Calculated properties

| Crystal | Symmetry | System | Functional | Remark | Result | measured |
|---|---|---|---|---|---|---|
| Li2Nb2Se3S | P3m1 | Ti substituting for Nb (next to 3 S and 3 Se), 1 in 8 | PBEsol | - | substitution energy -0.4 eV | - |
| Na3NiF6 | P21/c | Cl substituting for F (site 2 of 3), 1 in 24 | r2SCAN | - | M_tot per cell 4 Bohr magnetons; max. atomic spin moment ms 0.879 Bohr magnetons | - |
| VMo2 | Cmcm, orthorhombic | - | HSE06 | doubtful: it includes the strain energy of another functional's geometry | ΔEf -0.1 eV per atom | - |
| NaGaCl4 | P212121 | K substituting for Na, 1 in 4 | PBEsol | - | unit cell dimension a 6.199 Å; b 10.02 Å; unit-cell edge length c 10.54 Å; average nearest-neighbor distance at the 6-coordinate dopant site 3.183 Å; change in average atomic volume 4.191 % | - |
| NbCr | Pm-3m, cubic | neutral Cr antisite on the Nb site (CrNb), chromium-rich, 32 atoms/cell | PET-OMat-S (machine-learned potential) | - | formation energy E_f 0.5 eV | - |
| SrZnO2 (strontium zinc oxide) | P3121, trigonal | (10-10) slab, slab thickness = 11.4 Å | r2SCAN | - | theoretical Eg (direct) 2.525 eV | SrZnO2 (Pnma): band gap 3.95 eV (nanostructure, optical absorption edge) |
| Hf2Ti5N7 | R-3m, rhombohedral | P substituting for N (PN) (site 4 of 4), 4.76% P doping | LDA | - | electronic DOS in a window of about ±0.4 eV centered on the Fermi energy 0.397 states/eV per atom | - |
| Ta3Nb3W4Mo4 | Cmmm | - | PBEsol | - | mean atomic volume 16 A^3/atom | - |
| Ta2Mo(100) slab | C2/m, monoclinic | slab thickness = 12.0 Å | r2SCAN+SOC | - | WF 4.0 eV | - |
| Cu2ZnGeSTe3 | Cm, monoclinic | Hg substituting for Zn (HgZn), 1 in every 4 substituted | r2SCAN | - | unit cell dimension a 8.292 Å; b 8.358 Å; unit-cell edge length c 7.102 Å; average nearest-neighbor distance at the 4-coordinate dopant site 2.758 Å; change in average atomic volume 1.516 % | - |
| MnFe5Ni6 | P4/mmm, tetragonal | Co substituting for Ni (CoNi) (site 1 of 3), 16.7% Co doping | r2SCAN | - | electronic DOS in a window of about ±0.4 eV centered on the Fermi energy 0.671 states/eV per atom; spin polarization near the Fermi level -58.61 %; M_tot per cell 24.16 Bohr magnetons; max. atomic spin moment ms 3.725 Bohr magnetons | - |
| Lu2PbCl2 | R-3m, rhombohedral | - | rVV10 | - | mean atomic volume 28 A^3/atom | - |
| Sc4CrCuC4 | Cm, monoclinic | - | MACE-MPA-0 (machine-learned potential) | - | ΔEf -0.4 eV per atom | - |
| LaCuO3 | R-3c, rhombohedral | - | HSE06 | - | electronic DOS in a window of about ±0.4 eV centered on the Fermi energy 0.181 states/eV per atom | - |
| HfCu2Si2(100) slab | I4/mmm, tetragonal | slab thickness = 5.5 Å | HLE17 | doubtful | electronic DOS in a window of about ±0.2 eV centered on the Fermi energy 0.335 states/eV per atom | - |
| PdNi4 | C2/m, monoclinic | - | PBEsol | - | electronic DOS in a window of about ±0.2 eV centered on the Fermi energy 1.656 states/eV per atom; spin polarization near the Fermi level -80.15 %; max. atomic spin moment ms 0.673 Bohr magnetons | - |